PdTe2 (P-3m1): theory against experiment

Thermal expansion at 300 K. Calculations give 13.16 10⁻⁶/K with PET-OMAD-S (machine-learned potential), 12.14 10⁻⁶/K with DFT (PBEsol) and 12.8 10⁻⁶/K with r²SCAN+rVV10. Experiment gives 12 10⁻⁶/K (Cd(OH)2 (C6) type, along a, 293 to 847 K, high-temperature X-ray diffraction).

Density. Calculations give 8.12 g/cm³ with optB86b-vdW, 8.14 g/cm³ with vdW-DF3-opt2, 8.376 g/cm³ with DFT (PBEsol), 8.223 g/cm³ with r²SCAN+D3(BJ), 7.91 g/cm³ with DFT (PBE), 7.99 g/cm³ with DFT (r2SCAN), 8.29 g/cm³ with vdW-DF-cx, 8.18 g/cm³ with r²SCAN+rVV10, 8.15 g/cm³ with r²SCAN+D4, 8.1 g/cm³ with rev-vdW-DF2 and 8.4 g/cm³ with PBE+D3(BJ). Experiment gives 8.3 g/cm³ (Cd(OH)2 (C6) type, single crystal, X-ray density), 8.33 g/cm³ (Cd(OH)2 (C6) type, single crystal, pycnometry) and 8.29 g/cm³ (CdI2 type, polycrystal).

Resistivity at 300 K. Calculations give 23.34 μΩ cm with DFT (r2SCAN), 17.76 μΩ cm with DFT (PBEsol) and 21 μΩ cm with PBEsol with spin–orbit coupling. Experiment gives 23 μΩ cm (single crystal, 295 K, electrical transport) and 60 μΩ cm (CdI2 type, ceramic, 300 K, electrical resistivity).

Superconducting temperature. Calculations give 1.3 K with Eliashberg theory (on r²SCAN's linear response, with PBEsol's spin-orbit correction), by isotropic Eliashberg theory, 1.2 K with PBEsol with spin–orbit coupling, by Allen and Dynes formula, 1.1 K with PBEsol with spin–orbit coupling, by McMillan's formula, 1 K with PBEsol with spin–orbit coupling, 1.4 K with r²SCAN, by McMillan's formula, 1.2 K with DFT (r2SCAN) and 1.4 K with r²SCAN, by Allen and Dynes formula. In the lab it is 1.69 K (C6), 1.7 K and 1.72 K (by heat capacity, on a single crystal).

Bulk modulus. Calculations give 63.09 GPa with r²SCAN+D3(BJ), 72.75 GPa with PBE+D3(BJ), 55.72 GPa with rVV10, 61 GPa with r²SCAN+D4, 81.94 GPa with HSE06+D3(BJ), 63 GPa with r²SCAN+rVV10, 69.94 GPa with DFT (PBEsol), 75.78 GPa with PET-OMAD-S (machine-learned potential), 53 GPa with DFT (r2SCAN) and 51.35 GPa with optB88-vdW. Experiment gives 102 GPa (trigonal CdI2 type, high-pressure X-ray diffraction) and 62.9 GPa (trigonal layered CdI2-type, powder, 300 K, high-pressure XRD).

Band gap. Calculations give 0.00 eV with DFT (r2SCAN), 0.00 eV with r²SCAN+D3(BJ)+SOC, 0.00 eV with DFT (PBEsol), 0.00 eV with HSE06 with spin-orbit coupling, on the r²SCAN+rVV10 structure, 0.00 eV with r²SCAN+rVV10, corrected for spin-orbit coupling, 0.00 eV with DFT-LDA, 0.00 eV with PBE+D3, 0.00 eV with GW (G0W0@PBE), 0.00 eV with vdW-DF3-opt2, 0.00 eV with SCAN, 0.00 eV with hybrid DFT (HSE06), 0.00 eV with r²SCAN+SOC, 0.00 eV with DFT (PBE) and 0.00 eV with revPBE. In the lab it is 0 eV (C6, a metal, no gap).